Computed values

HfAu2 (space group I4/mmm) | optB88-vdW | average volume per atom: 18.6 Å^3/atom
layered perovskite strontium pyroniobate (space group Cmc21, #36) | PBE+D3 | average volume per atom: 13.9 Å^3/atom; vs experimental value: volume 13.58 Å³/atom (diffraction)
ZnHoCsTe3 (space group Cmcm, #63) | DFT (PBEsol) | average volume per atom: 34.7 Å^3/atom; vs experimental value: volume 35.31 Å³/atom (153 K, diffraction)
In3Ru (space group P42/mnm, #136) | HSEsol | average volume per atom: 21.7 Å^3/atom
diboron trisulfide-I | DFT (r2SCAN) | average volume per atom: 21.3 Å^3/atom; vs experimental value: volume 20.04 Å³/atom (diffraction)
cadmium telluromolybdate (CdMoTeO6) (space group P-421m, #113) | DFT (PBEsol) | average volume per atom: 13.9 Å^3/atom; vs experimental value: volume 14.07 Å³/atom (293 K, diffraction)
rock-salt CaTe (space group Fm-3m) | r2SCAN0 | average volume per atom: 32.5 Å^3/atom; vs experimental value: volume 31.93 Å³/atom (diffraction)
Ca5(PO4)3F (space group P63/m) | r2SCANh | average volume per atom: 12.4 Å^3/atom; vs experimental value: volume 12.50 Å³/atom (diffraction)